Calculated properties

Calculations on La2ScAlO6 in P4/mmm (1 + 1 superlattice) with r2SCAN yield a volume of 12.1 Å³/atom.

With LDA, we obtain for a two-dimensional crystal of CdCl₂ (two layers, turned 180°, Cl over Cl) an electron affinity of 4.62 eV.

With rev-vdW-DF2, we obtain for PdBrCl in Cc (1 + 1 superlattice) a density of 4.838 g/cm³, a mean distance to the nearest neighbour of 2.378 Å, a lattice constant a of 12.39 Å, a lattice constant b of 3.872 Å, a lattice constant c of 6.486 Å and a β of the conventional cell of 102.0 °.

With HSE06, we obtain for a two-dimensional crystal of GeSb₂Se₄ (remark: doubtful) an ionization energy of 5.93 eV.

With r2SCAN, we obtain for a two-dimensional crystal of InSe (two layers, turned 180°, Se over In) an electron affinity of 4.47 eV.

With PBE, we obtain for a two-dimensional crystal of ordered In₀.₅Ga₀.₅Se₀.₅Te₀.₅ (two layers, turned 180°, Te over In) a computed band gap of 1.07 eV.

Calculations on ordered Hf₀.₂₅Ti₀.₂₅Zr₀.₅N in P6̄m2 (1 + 1 superlattice) with PET-OMAD-S (machine-learned potential) yield an elastic constant C44 of 125.7 GPa, a Poisson's ratio (Hill average) of 0.253, a longitudinal speed of sound in a polycrystal of 7.054 km/s, a transverse speed of sound in a polycrystal of 4.055 km/s and an elastic Debye temperature of 602.3 K.

Calculations on ordered SnSTe₀.₅Se₀.₅ in P3m1 (1 + 1 superlattice) with PBE+D3(BJ) yield a bulk modulus of 32 GPa.

Calculations on 4H-Ag in P6₃/mmc with LDA yield a density of states within about 0.4 eV of the Fermi level of 0.280 states/eV per atom.

With LDA, we obtain for SnFe₃Mn₃Ge in P3m1 (2 + 2 superlattice) a net moment of 1.31 μB/atom.

Calculations on ordered ZnSe₀.₅Te₀.₅ in Pmn2₁ with WC yield a computed band gap of 0.78 eV. In experiments on ZnSe0.5Te0.5 (alloy, F-43m), the band gap is 2.3 eV.

With MACE-MPA-0 (machine-learned potential), we obtain for ordered PdGe₀.₅Si₀.₅ in Pmc2₁ an energy of formation of -0.49 eV/atom.

Calculations on ordered Sn₀.₅Si₀.₂₅Ge₀.₂₅ in P2/c (2 + 2 superlattice) with PW91 yield a density of states within about 0.4 eV of the Fermi level of 0.189 states/eV per atom.

With RPBE, we obtain for ordered MoSTe₀.₅Se₀.₅ in P3m1 (1 + 1 superlattice) a computed band gap of 0.45 eV.

Calculations on ordered CsSnI₀.₅Br₂Cl₀.₅ in P4/mmm (2 + 2 superlattice) with r2SCAN yield a mean electron mass of 0.15 m_e.

With SevenNet-0 (machine-learned potential), we obtain for Cu₂AgPt in P4/mmm (remark: doubtful: it relaxed to a cell whose proportions differ from the given one's by over 8%) an energy of formation of -0.05 eV/atom.

With LDA, we obtain for a two-dimensional crystal of InS (two layers, parallel, S over S) an electron affinity of 5.03 eV.

Calculations on ZrHfCN in Pm (2 + 2 superlattice) with PET-OMAD-S (machine-learned potential) yield a bulk modulus of 231 GPa.

With PBEsol, we obtain for ordered Hf₀.₅Zr₀.₂₅Ti₀.₂₅O₂ in P4̄m2 (2 + 2 superlattice) a volume of 10.6 Å³/atom.

With PBEsol, we obtain for PtKCsC₂ in P2/c (2 + 2 superlattice) an energy of formation of -0.03 eV/atom.

Calculations on BiYO₂Cl₂ in P4mm (1 + 1 superlattice) with LDA (remark: doubtful) yield a hole mass (harmonic mean over directions) of 0.661 m_e.

With r2SCAN, we obtain for NaAgCl2 in P4/nmm (2 + 2 superlattice) a mean electron mass of 0.39 m_e.

Calculations on ordered In₀.₅Ga₀.₅As₀.₅P₀.₅ in Pmm2 (1 + 1 superlattice) with PBEsol yield a volume of 24.0 Å³/atom.

Calculations on Ga3AlP2SbAs in Cm (3 + 3 superlattice) with PBE yield an energy of formation of -0.32 eV/atom.

With PBEsol, we obtain for HfSiO₄ in Cmmm a mean electron mass of 0.51 m_e.

Calculations on a two-dimensional crystal of MoTe₂ (two layers, turned 180°, Te over Te) with rev-vdW-DF2 yield an ionization energy of 5.10 eV.

Calculations on In2Ga2P2SbAs in P3m1 (2 + 2 superlattice) with PBE yield a volume of 26.9 Å³/atom.

With LDA, we obtain for BaSrZr2O6 in Pmma (2 + 2 superlattice) a computed band gap of 3.07 eV.

Calculations on a sheet of GeSb2Te4 (two layers, parallel, Te over Te) with LDA yield a computed band gap of 0.00 eV.

With PBEsol, we obtain for SnPbSi2Ge4 in P3m1 (1 + 1 superlattice) a density of 5.486 g/cm³, a mean distance to the nearest neighbour of 2.483 Å, a lattice constant a of 4.147 Å, a lattice constant c of 13.67 Å, a mean distance from Sn to its 4 nearest neighbours of 2.585 Å and a mean distance from Pb to its 4 nearest neighbours of 2.633 Å.

With PBEsol, we obtain for CaFeO2 in P4/mmm a volume of 11.4 Å³/atom. Experiment gives it a volume of 12.69 Å³/atom (diffraction).

With GFN1-xTB (tight binding), we obtain for zinc-blende AlP in F4̄3m a shear modulus (Hill average) of 37.87 GPa, a Young's modulus (Hill average) of 96.12 GPa, an elastic constant C11 of 102.6 GPa, an elastic constant C12 of 52.75 GPa, an elastic constant C44 of 50.12 GPa and a Poisson's ratio (Hill average) of 0.269.